First-principles data

- La2NiO4 (space group I4/mmm), +1% biaxial strain in the (001) plane: r2SCAN meta-GGA a 3.923 angstrom, lattice parameter c 12.39 angstrom, calculated density 6.973 g/cm3, mean nearest-neighbor separation 2.129 angstrom, shortest O–neighbor distance in the first coordination shell 1.962 angstrom, longest O–X distance (X = first-shell neighbor) 2.310 angstrom; vs lab value: unstrained La2NiO4 (Fmmm): density 7.02 g/cm³ (powder, 298 K, from literature cell parameters, X-ray density); unstrained La2NiO4 (K2NiF4 type, I4/mmm): a = 3.862, c = 12.667 Å
- Si5CSn4 (space group R3m, #160): r2SCAN meta-GGA a 4.040 angstrom, lattice parameter c 49.86 angstrom, calculated density 4.435 g/cm3, mean nearest-neighbor separation 2.407 angstrom, shortest Sn–neighbor distance in the first coordination shell 2.211 angstrom, longest Sn–X distance (X = first-shell neighbor) 2.605 angstrom
- Ga6NP5 (space group P3m1, #156): r2SCAN meta-GGA a 3.760 angstrom, lattice parameter c 18.38 angstrom, calculated density 4.334 g/cm3, mean nearest-neighbor separation 2.255 angstrom, shortest Ga–neighbor distance in the first coordination shell 1.959 angstrom, longest Ga–X distance (X = first-shell neighbor) 2.354 angstrom
- TaTiIr10 (space group Pmmm): r2SCAN meta-GGA a 3.869 angstrom, lattice parameter b 3.876 angstrom, lattice parameter c 11.64 angstrom, calculated density 20.46 g/cm3, mean nearest-neighbor separation 2.710 angstrom, shortest Ti–neighbor distance in the first coordination shell 2.693 angstrom
- NbS (space group I41md): r2SCAN meta-GGA a 3.322 angstrom, lattice parameter c 11.30 angstrom, calculated density 6.655 g/cm3, mean nearest-neighbor separation 2.513 angstrom
- Ni7Zn3 (space group C2/m, #12), spins ferromagnetic: DFT (PBEsol) a 12.71 angstrom, lattice parameter b 3.584 angstrom, lattice parameter c 4.968 angstrom, calculated density 9.163 g/cm3, mean nearest-neighbor separation 2.454 angstrom, lattice parameter β (conventional cell) 103.7 degrees
- LiMgIr4Sn4 (space group Pmm2, #25), +0.75% biaxial strain in the (001) plane: r2SCAN meta-GGA a 4.367 angstrom, lattice parameter b 4.454 angstrom, lattice parameter c 9.564 angstrom, calculated density 11.38 g/cm3, mean nearest-neighbor separation 2.678 angstrom, shortest Mg–neighbor distance in the first coordination shell 2.750 angstrom
- C6H10Cl4N4Pt (space group P-1, #2), at 1.5 GPa: HSE06+D3 a 6.871 angstrom, lattice parameter b 6.891 angstrom, lattice parameter c 7.116 angstrom, calculated density 2.715 g/cm3, mean nearest-neighbor separation 1.270 angstrom; vs lab value: C6H10Cl4N4Pt (P-1): a = 7.022 Å (293 K, powder X-ray diffraction, on the paper's own axes)